Calculated properties

When ZrSSe (P3m1) is calculated with GW (G0W0 from PBE), the theoretical minimum vertical band gap is 1.997 eV.
When wurtzite ZnSe (P63mc) (+0.75% biaxial strain in the (0001) plane) is calculated with HSE06@PBE, the theoretical band gap is 2.39 eV. As measured, unstrained ZnSe (wurtzite, P63mc) has a band gap of 2.8 eV.
When Mg3Zn5S4Se4 (Pm) (-1.5% uniaxial strain along [010]) is calculated with DFT (PBEsol), the reciprocal of the direction-averaged inverse hole effective mass is 0.396 m0, the ΔE vs. the undeformed cell is 1.132 meV atom⁻¹ and the uniaxial stress (tension positive) is -1.064 GPa.
We ran SCAN on ReSSe (P-3m1, no. 164) and found that its theoretical band gap is 0.00 eV. Experiment gives ReSSe (alloy, P-1) an optical gap of 1.39 eV (exciton peak in optical absorption).